Calculated properties

tetragonal CaMgAu2 [P4/mmm, No. 123], +1.2% shear strain between [100] and [001] by DFT (PBEsol) (remark: without LO-TO splitting) => highest-frequency Γ mode without LO–TO splitting 247 1/cm
trigonal InAlWO6 [P-31c, No. 163], +2% biaxial strain in the (0001) plane by DFT (PBEsol) (remark: without LO-TO splitting) => highest-frequency Γ mode without LO–TO splitting 788 1/cm
monoclinic CO2 [C2, No. 5], -1% biaxial strain in the (001) plane by DFT (PBEsol) (remark: without LO-TO splitting) => highest-frequency Γ mode without LO–TO splitting 1304 1/cm; vs observed: CO2 (alpha-CO2 (cubic), Pa-3): highest zone-centre phonon = 2344 cm⁻¹ (film, 65 K, infrared transmission spectroscopy)
MgLa3Y2 [P4/mmm], +0.75% uniaxial strain along [110] by MACE-MPA-0 (machine-learned potential) (remark: without LO-TO splitting) => highest-frequency Γ mode without LO–TO splitting 188 1/cm
SrSbH [R3m] by PBEsol+D3 (remark: without LO-TO splitting) => highest-frequency Γ mode without LO–TO splitting 1603 1/cm
Ta3Ni2 [I4/mmm] by DFT (r2SCAN) (remark: without LO-TO splitting) => highest-frequency Γ mode without LO–TO splitting 223 1/cm
monoclinic ScGe2SbSe5 [Cm, No. 8] by optB88-vdW (remark: without LO-TO splitting) => highest-frequency Γ mode without LO–TO splitting 226 1/cm
BaRh2GaAs [I4mm] by SevenNet-0 (machine-learned potential) (remark: without LO-TO splitting) => highest-frequency Γ mode without LO–TO splitting 224 1/cm
tetragonal Ba4Ge3O10 [I4/mmm, No. 139], +1.5% uniaxial strain along [110], other dimensions held by DFT (PBEsol) (remark: without LO-TO splitting) => highest-frequency Γ mode without LO–TO splitting 590 1/cm
tetragonal ordered W0.5Mo0.5Pt [I4/mmm, No. 139] by PET-OMAD-S (machine-learned potential) (remark: without LO-TO splitting) => highest-frequency Γ mode without LO–TO splitting 213 1/cm
tetragonal Ga2AlBSb4 [I-42m, No. 121] by DFT (r2SCAN) (remark: without LO-TO splitting) => highest-frequency Γ mode without LO–TO splitting 515 1/cm
WRu2Ni [P4/mmm], -2% uniaxial strain along [001] by hybrid DFT (HSE06) (remark: without LO-TO splitting) => highest-frequency Γ mode without LO–TO splitting 258 1/cm
tetragonal ZnGa2S4 [P-42m, No. 111] by DFT (PBEsol) (remark: without LO-TO splitting) => highest-frequency Γ mode without LO–TO splitting 356 1/cm
orthorhombic InGaS2Se [Cmc21, No. 36], -2.25% uniaxial strain along [010], other dimensions held by HSE06+D3(BJ) (remark: without LO-TO splitting) => highest-frequency Γ mode without LO–TO splitting 403 1/cm
rhombohedral K3RbBeAs2 [R3m, No. 160] by DFT (PBEsol) (remark: without LO-TO splitting) => highest-frequency Γ mode without LO–TO splitting 772 1/cm
cubic CdLa3O [Pm-3m, No. 221] by HSE12s (remark: without LO-TO splitting) => highest-frequency Γ mode without LO–TO splitting 337 1/cm
hexagonal CsKPdGe2 [P-6m2, No. 187] by hybrid DFT (HSE06) (remark: without LO-TO splitting) => highest-frequency Γ mode without LO–TO splitting 394 1/cm
trigonal W2CrSi2C5 [P3m1, No. 156] by SevenNet-l3i5 (machine-learned potential) (remark: without LO-TO splitting) => highest-frequency Γ mode without LO–TO splitting 964 1/cm
Ag2ZnI4 [P-42m] by PET-MAD-S 1.6 (machine-learned potential) (remark: without LO-TO splitting) => highest-frequency Γ mode without LO–TO splitting 178 1/cm
TiRh4Zn2Ge [P4/mmm] by DFT (PBEsol) (remark: without LO-TO splitting) => highest-frequency Γ mode without LO–TO splitting 288 1/cm
tetragonal SrCuO2, +6.75% shear strain between [110] and [001] by DFT (PBEsol) (remark: without LO-TO splitting) => highest-frequency Γ mode without LO–TO splitting 517 1/cm; vs observed: unstrained SrCuO2 (Cmcm): highest zone-centre phonon = 580 cm⁻¹ (single crystal, polarized far-infrared reflectivity fit)
thortveitite-type Y2Si2O7 by DFT (PBEsol) (remark: without LO-TO splitting) => highest-frequency Γ mode without LO–TO splitting 1057 1/cm
tetragonal RbCoSe2 [I-4m2, No. 119] by HISS (remark: without LO-TO splitting) => highest-frequency Γ mode without LO–TO splitting 276 1/cm
YSeF [P63mc] by SevenNet-0 (machine-learned potential) (remark: without LO-TO splitting) => highest-frequency Γ mode without LO–TO splitting 296 1/cm
rhombohedral AgAl4 [R-3m, No. 166], +2% uniaxial strain along [11-20] by PET-OMAD-S (machine-learned potential) (remark: without LO-TO splitting) => highest-frequency Γ mode without LO–TO splitting 324 1/cm
rhombohedral GeSb2Se4 [R-3m, No. 166], -0.75% uniaxial strain along [0001] by rVV10 (remark: without LO-TO splitting) => highest-frequency Γ mode without LO–TO splitting 192 1/cm
hexagonal MoN [P63/mmc, No. 194] by DFT (r2SCAN) (remark: without LO-TO splitting) => highest-frequency Γ mode without LO–TO splitting 601 1/cm
trigonal NbSnSSe3 [P3m1, No. 156] by optB88-vdW (remark: without LO-TO splitting) => highest-frequency Γ mode without LO–TO splitting 307 1/cm
Hf3Se [Cmcm], on the lattice of Ti3Se by SevenNet-0 (machine-learned potential) (remark: doubtful: it relaxed to a cell whose proportions differ from the given one's by over 8%; without LO-TO splitting) => highest-frequency Γ mode without LO–TO splitting 225 1/cm
orthorhombic CrIrTe [Cmcm, No. 63] by HSE06+D3(BJ) (remark: without LO-TO splitting) => highest-frequency Γ mode without LO–TO splitting 381 1/cm
tetragonal Mg2AgGaSe4 [I-42m, No. 121], +2.25% shear strain between [100] and [001] by DFT (PBEsol) (remark: without LO-TO splitting) => highest-frequency Γ mode without LO–TO splitting 281 1/cm
triclinic BaK2HfSe3S [P1, No. 1] by DFT (PBEsol) (remark: without LO-TO splitting) => highest-frequency Γ mode without LO–TO splitting 358 1/cm